Simulation summary

* ordered Mo$_{0.25}$W$_{0.75}$Se$_2$, 2D sheet, in-plane strain: +1%, biaxial: HSE06@PBE computed lowest direct band-gap energy E$_{dir}$ 1.840 eV
* cesium lead chloride (CsPbCl$_3$) (Amm2): PBE+D3 computed lowest direct band-gap energy E$_{dir}$ 2.163 eV
* Si$_5$Sn (Imm2): GW (G0W0@PBE) computed lowest direct band-gap energy E$_{dir}$ 1.075 eV
* InN$_4$Sc$_2$Y (I$\bar{4}$m2), under biaxial strain of +2% in the (001) plane, other dimensions fixed: WC computed lowest direct band-gap energy E$_{dir}$ 0.754 eV
* Ga3AlN4 (P3m1), +1% uniaxial strain along [0001]: GW (G0W0@PBE) computed lowest direct band-gap energy E$_{dir}$ 3.249 eV [lab value: Ga3AlN4 (alloy, P63mc): band gap = 3.95 eV (film, 106 nm, 300 K, spectroscopic ellipsometry)]
* AlIn$_4$N$_6$Sc (P3m1): HSE06 computed lowest direct band-gap energy E$_{dir}$ 1.729 eV
* C$_8$PbSi$_7$ (P3m1): HSEsol computed lowest direct band-gap energy E$_{dir}$ 1.881 eV
* HfO$_5$W (Pm): HSE06@PBE (remark: doubtful: the cell's symmetry or starting geometry may have kept it from a lower structure) computed lowest direct band-gap energy E$_{dir}$ 3.446 eV
* ordered Sn$_{0.5}$Ge$_{0.5}$Bi$_2$Te$_4$, 2D sheet, uniaxial ΔL/L$_0$ = +0.75% along the in-plane direction orthogonal to a shortest lattice vector: rev-vdW-DF2 computed lowest direct band-gap energy E$_{dir}$ 0.985 eV
* alpha-mercury sulfide, under biaxial strain of -3% in the (0001) plane, other dimensions fixed: GW (G0W0@PBE) computed lowest direct band-gap energy E$_{dir}$ 1.637 eV [lab value: unstrained HgS (P3121): band gap = 2.1 eV (red form)]
* TiO2 (P3121), -0.5% uniaxial strain along [0001]: WC computed lowest direct band-gap energy E$_{dir}$ 3.546 eV [lab value: unstrained TiO2 (anatase, I41/amd): smallest direct gap = 3.5 eV]
* indium monotelluride (InTe) (P6$_3$/mmc): GW (G0W0@PBE) (remark: doubtful: the step to a band edge, which was taken from another method's bands, may not hold here) computed lowest direct band-gap energy E$_{dir}$ 0.838 eV [lab value: InTe (P63/mmc): band gap = 2.1 eV (film, 1 layer, scanning tunnelling spectroscopy)]
* AgCl$_2$Cu (P3m1), constrained to the AgCuBr$_2$ lattice: PBE0+D3(BJ)-ATM computed lowest direct band-gap energy E$_{dir}$ 2.782 eV
* Bi$_2$Pb$_2$Se$_5$ (P$\bar{3}$m1), +2% (0001) biaxial strain: PBEsol computed lowest direct band-gap energy E$_{dir}$ 0.218 eV
* Al$_2$As$_3$B (P3m1): HSE06@PBE computed lowest direct band-gap energy E$_{dir}$ 1.105 eV
* α-cesium lead triiodide (Pm$\bar{3}$m): GW (G0W0@PBE) computed lowest direct band-gap energy E$_{dir}$ 2.064 eV